DFT results

HfW4Se10 (P-3m1, trigonal)
functional: r2SCAN+rVV10
D(E) averaged from about 0.4 eV below to about 0.4 eV above EF: 0.414 states/eV per atom

Hf2IrSi2 (P4/mbm, tetragonal)
functional: rSCAN
calculated E_gap: 0.00 eV

SrTaO2 (C2/m)
functional: vdW-DF-C09
atomic volume: 13.1 Å3/atom

C10H18Br2N4S2Sn (P-1, triclinic), +2.4% uniaxial strain along [010], other dimensions held
functional: optB88-vdW
remark: doubtful: the cells may differ in a second way, such as a distortion that only some of them made, so their differences needn't come from the stated change
CBM effective mass: 4.08 mₑ

InAl3B2N6 (P3m1), at 10 GPa
functional: LDA
calculated Eg^dir: 1.178 eV

MgVBr6 (R-3), -3% biaxial strain in the (0001) plane
functional: PBEsol+DMFT
largest long-lived d-shell local moment in the paramagnetic state: 1.219 μB
maximum instantaneous local moment of a d shell: 1.892 μB
mass enhancement m*/m: 2.363

Gd2Si2O7 (C2/m)
functional: r²SCAN
maximum atom-resolved spin moment: 6.752 μB

TiGeO4 (I-4m2, tetragonal)
functional: SevenNet-l3i5+D3(BJ) (machine-learned potential)
E_form: -2.31 eV atom⁻¹

Sc3CrN (Pm-3m, cubic)
functional: GGA-PBEsol
remark: not the ground state
C44: 62.39 GPa
maximum atom-resolved spin moment: 3.684 μB
polycrystalline Poisson's ratio ν (Hill average): 0.317
polycrystalline longitudinal sound velocity: 6.262 km/s
shear sound speed (polycrystalline): 3.242 km/s
Debye temperature from elastic constants: 420.8 K

Y6FeAs2 (P-62m)
functional: MACE-MPA-0 (machine-learned potential)
E_form: -0.65 eV atom⁻¹

PuRu2Si2 (Fmmm, orthorhombic)
functional: MVS
remark: not the ground state
total magnetic moment per atom: 0.00 μB/atom

C6H16O14 (P-1, triclinic)
functional: DSH
calculated E_gap: 9.31 eV

AsSe2 (C2/m), at 4 GPa
functional: HSE06+D3(BJ)
calculated E_gap: 0.80 eV

FeTi2S4 (F-43m, cubic), +3% biaxial strain in the (111) plane
functional: GGA-PBEsol
total magnetic moment per atom: 0.00 μB/atom

Sb2S3 (P21/m, monoclinic)
functional: HSE06+BSE
optical transition energy (median): 3.097 eV

Sc3O (P6322)
functional: SCAN
D(E) averaged from about 0.2 eV below to about 0.2 eV above EF: 1.288 states/eV per atom

IrCo6Ti5 (Cmmm), on the lattice of IrCo6Ni5
functional: r²SCAN
D(E) averaged from about 0.4 eV below to about 0.4 eV above EF: 1.031 states/eV per atom

Mg4As2N (I4/mmm, tetragonal)
functional: TM
atomic volume: 16.6 Å3/atom

gamma-MnO2 (C2/m, monoclinic)
functional: GGA-PBEsol
remark: not the ground state
VRH shear modulus G: 84.98 GPa
Young's modulus (Voigt–Reuss–Hill average): 217.6 GPa
maximum atom-resolved spin moment: 2.538 μB
polycrystalline Poisson's ratio ν (Hill average): 0.280
polycrystalline longitudinal sound velocity: 7.434 km/s
shear sound speed (polycrystalline): 4.108 km/s
lab value: MnO2 (P42/mnm): ordered moment 2.34 μB (for Mn)

W2MoSiC4 (P3m1, trigonal), P3m1 order with 30% unlike pairs
functional: OFR2
D(E) averaged from about 0.4 eV below to about 0.4 eV above EF: 0.517 states/eV per atom

Co2NiCu (P21/m, monoclinic)
functional: PET-OMat-S (machine-learned potential)
bulk modulus: 183 GPa

TiFe2Al (P4/mmm, tetragonal), -0.75% biaxial strain in the (100) plane
functional: PBEsol+DMFT
largest long-lived d-shell local moment in the paramagnetic state: 0.353 μB
maximum instantaneous local moment of a d shell: 1.686 μB
mass enhancement m*/m: 1.443

Sc4ZrAg (P4/mmm, tetragonal)
functional: MS1
remark: doubtful: it includes the strain energy of another functional's geometry
E_form: -0.09 eV atom⁻¹

CrO2 (R3m), on the lattice of MoO2
functional: TASK
D(E) averaged from about 0.2 eV below to about 0.2 eV above EF: 0.316 states/eV per atom
average electron speed at the Fermi level: 2.312 10⁵ m/s

Sc2AuAl4Ge2 (I4/mmm, tetragonal)
functional: LAK
D(E) averaged from about 0.2 eV below to about 0.2 eV above EF: 0.345 states/eV per atom

CuPS3 (P42/mnm), at 1 GPa
functional: r²SCAN
CBM effective mass: 2.09 mₑ

FePt2B (Pnma, orthorhombic), on the lattice of FeCo2B
functional: r²SCAN
total magnetic moment per atom: 0.57 μB/atom

C5H8O3S2 (P21/c, monoclinic)
functional: r2SCAN+D3(BJ)
calculated E_gap: 3.22 eV

PtTa2S2Se4 (P3m1)
functional: optB88-vdW
remark: doubtful: it includes the strain energy of another functional's geometry
E_form: -0.55 eV atom⁻¹

Zr2CoAs2 (P63/mmc, hexagonal)
functional: r²SCAN
Debye temperature from elastic constants: 407.9 K

In2B2PAs3 (Cm)
functional: r2SCAN+rVV10
remark: doubtful: the gap is so narrow that the bands may be crossed or inverted
calculated E_gap: 0.03 eV

Sr3Cd2P4 (C2/m, monoclinic)
functional: GGA-PBEsol
atomic volume: 24.0 Å3/atom